According to r²SCAN, Hf0.5Zr0.5O2:La (Pca2₁, 6.25% cation-site substitution, 1.56% of O sites vacant for charge balance) ((111) film at -1% biaxial strain, one quasi-random Hf15Zr15La2O63 cell) (remark: not checked against measurements) has an a lattice parameter of 5.271 Å, a b-axis length of 5.063 Å and a cell parameter c of 5.117 Å.
At the r2SCAN+rVV10 level, the anatase polymorph of TiO2 with substitution of 1 Ti by P and 1 O by N in every 8 formula units (lowest arrangement found, stress-free, space group P1, the ideal anatase cell's axes a ≤ b) (remark: not checked against measurements) shows a unit cell parameter a of 3.698 Å, a cell length b of 3.831 Å, a unit-cell edge length c of 9.681 Å, a V/Z of 34.29 Å³ and a greatest deviation of any interaxial angle from 90° of 0.7 degrees.
At the PBEsol level, L21 Ni2ZrAl (remark: the lattice has imaginary phonons at 295 K in one or more functionals) shows a unit-cell parameter a of 6.0559 Å. Measurements on it find a = 6.12 Å.
At the RPBE level, NiSi (Pmmn) (axes a < b < c) shows a unit-cell parameter a of 3.045 Å, a b-axis length of 3.308 Å and a cell parameter along the c axis of 4.744 Å. In the lab, NiSi (Pmmn) shows a = 3.027 Å (powder XRD, on the paper's own axes).
At the LDA level, zinc- and silicon-codoped wurtzite Al0.67Sc0.33N, with 4.17% and 4.17% of cation sites occupied, respectively (stress-free, one quasi-random Al28Sc16Si2Zn2N48 cell) (remark: not checked against measurements) shows an a lattice parameter of 3.239 Å and a cell parameter c of 4.940 Å.
According to RPBE, BaSi (Cmcm, no. 63) (axes c < a < b) has a unit-cell parameter a of 5.079 Å, a b-axis length of 12.318 Å and a cell parameter along the c axis of 4.196 Å. Experiment gives BaSi (Cmcm) a = 5.028, b = 11.929, c = 4.131 Å (diffraction, on the paper's own axes).
According to LDA, perovskite BaTiO3 with 1 Mg for Ba in 8 formula units (stress-free, space group P4mm, pseudocubic axes a ≤ b ≤ c) (remark: not checked against measurements) has a unit cell parameter a of 3.906 Å, a cell length b of 3.906 Å, a unit-cell edge length c of 4.022 Å, a V/Z of 61.36 Å³ and an average bond angle at the anions bridging octahedra of 172.4 degrees.
At the r2SCAN+rVV10 level, wurtzite AlN with Ge on 18.8% of the cation sites and compensating vacancies on 6.25% of the cation sites (stress-free, one quasi-random Al36Ge9N48 cell) (remark: not checked against measurements) shows an a lattice parameter of 3.114 Å and a cell parameter c of 5.002 Å.
At the r²SCAN level, vacancy-compensated Be-doped wurtzite GaN (Be on 18.8% of cation sites, vacancies on 6.25% of N sites) (stress-free, one quasi-random Ga39Be9N45 cell) (remark: not checked against measurements) shows an a lattice parameter of 3.146 Å and a cell parameter c of 5.109 Å.
According to r²SCAN, AlN in the flat-layer P6_3/mmc-type hexagonal structure (planarity imposed), with Zn on 8.33% and Ta on 4.17% of cation sites (stress-free, one quasi-random Al42Zn4Ta2N48 cell) (remark: not checked against measurements) has an a lattice parameter of 3.318 Å and a cell parameter c of 4.211 Å.
According to r²SCAN, Al0.75Sc0.25N (wurtzite), Si content 6.25% of cation sites, compensating cation vacancies 2.08% of cation sites ((0001) film at +3% biaxial strain, one quasi-random Al32Sc12Si3N48 cell) (remark: not checked against measurements) has an a lattice parameter of 3.312 Å and a cell parameter c of 4.845 Å.
According to r²SCAN, wurtzite Ga0.75Sc0.25N with Lu on 16.7% of the cation sites (stress-free, one quasi-random Ga28Sc12Lu8N48 cell) (remark: not checked against measurements) has an a lattice parameter of 3.374 Å and a cell parameter c of 5.210 Å.